Simulation summary

rocksalt scandium(III) nitride, (110) slab, 6.4 Å thick layer / DFT (PBE) / ionization energy 3.5 eV
2H-carborundum (space group P63mc, #186), (11-20) slab, d_slab = 9.2 Å, hydrogen termination / BLYP+D3 / ionization energy 5.0 eV
orthorhombic germanium(II) selenide, nanosheet, 2-layer / DFT-LDA / ionization energy 4.9 eV; vs experiment: GeSe (orthorhombic layered, Pnma): ionisation energy = 5.48 eV (XPS)
Al4P3As (space group Cm), (010) surface, 3.9 Å film / PW91 / ionization energy 5.8 eV
InGaP2 (space group P3m1, #156), (11-20) slab, 10.0 Å thick layer / LAK / ionization energy 5.6 eV
SiO2, (110) film, about 12 Å thick, with S for the outermost O / DFT (PBE) / ionization energy 7.1 eV
PdSeS (space group Pca21, #29), (100) slab, 11.7 Å thick layer / r2SCAN meta-GGA / ionization energy 5.3 eV
SnSi3 (space group Pmn21, #31), (100) slab, d_slab = 8.1 Å, hydrogen termination / r2SCAN meta-GGA / ionization energy 4.8 eV
CdSnS2 (space group R3m, #160), nanosheet, 1-layer / PBE0@PBE (remark: doubtful) / ionization energy 7.3 eV
B2NP (space group R3m), (11-20) surface, 5.8 Å film / DFT (PBE) / ionization energy 5.4 eV
dirubidium trisulfide (space group Cmc21, #36), (100) slab, 3.8 Å thick layer / DFT (PBE) / ionization energy 4.5 eV
PbCdTe2 (space group Pmn21, #31), (100) slab, 9.1 Å thick layer / DFT (PBE) / ionization energy 5.1 eV
Ga3AsP2 (space group Cmc21), (100) surface, 17.5 Å film / DFT (PBEsol) / ionization energy 5.1 eV
indium(II) sulfide (space group P63/mmc, #194), nanosheet, 1-layer / HSE06 hybrid DFT / ionization energy 7.0 eV
GeWTe3, sheet / DFT (PBEsol) / ionization energy 4.4 eV
InI (space group Cmcm), sheet, 2 layers / DFT-LDA / ionization energy 5.1 eV
CaFCl (space group P63/mmc, #194), (11-20) slab, 3.9 Å thick layer / r2SCAN meta-GGA / ionization energy 8.4 eV
magnesium aluminium hydride, nanosheet / PBE+D3(BJ) / ionization energy 7.8 eV
Sb2Se2Te (space group R3m, #160), nanosheet, 2-layer / PBE+D3(BJ) (remark: doubtful) / ionization energy 5.4 eV
zirconium nitride fluoride (space group F-43m, #216), (110) slab, 9.1 Å thick layer / DFT (PBE) / ionization energy 4.8 eV
GeCrTe3, nanosheet / HSE06 hybrid DFT / ionization energy 5.2 eV
InGa4As5 (space group R3m), (11-20) surface, 8.1 Å film / DFT (PBEsol) / ionization energy 5.0 eV
ilmenite-type lithium metaniobate, (10-11) slab, 8.7 Å thick layer / HSE06@PBE / ionization energy 8.5 eV
hafnium(IV) silicate (space group Cmmm, #65), (010) slab, 6.5 Å thick layer / DFT-LDA / ionization energy 7.6 eV
vacancy-ordered double perovskite rubidium hexachlorotellurate(IV) (space group Fm-3m, #225), (111) slab, 6.1 Å thick layer / r2SCAN meta-GGA / ionization energy 6.4 eV
Mg2ZnO3 (space group Immm), (010) surface, 6.4 Å film / DFT (PBE) / ionization energy 5.0 eV
CsCl-type caesium bromide (space group Pm-3m, #221), (110) slab, 12.0 Å thick layer / PBE+D3(BJ) / ionization energy 5.2 eV; vs experiment: CsBr (Pm-3m): ionisation energy = 7.29 eV (photoelectric threshold)
wurtzite-derived zinc silicon nitride, (100) slab, 13.1 Å thick layer / DFT (PBEsol) / ionization energy 5.6 eV
Ge2AsP, sheet / DFT (PBE) / ionization energy 5.4 eV
4H-SnS2 (space group P63mc), sheet, 1 layer / r2SCAN meta-GGA / ionization energy 7.1 eV; vs experiment: SnS2 (P-3m1): ionisation energy = 6.44 eV (single crystal, 300 K, slight surface contamination, possible band bending, XPS)
Lu2Sc3N5 (space group Immm, #71), (010) slab, 9.2 Å thick layer / vdW-DF / ionization energy 3.2 eV
rocksalt lead monotelluride, (001) slab, 16.1 Å thick layer / DFT (PBEsol) / ionization energy 4.6 eV; vs experiment: PbTe (Fm-3m): ionisation energy = 5 eV (photoemission threshold)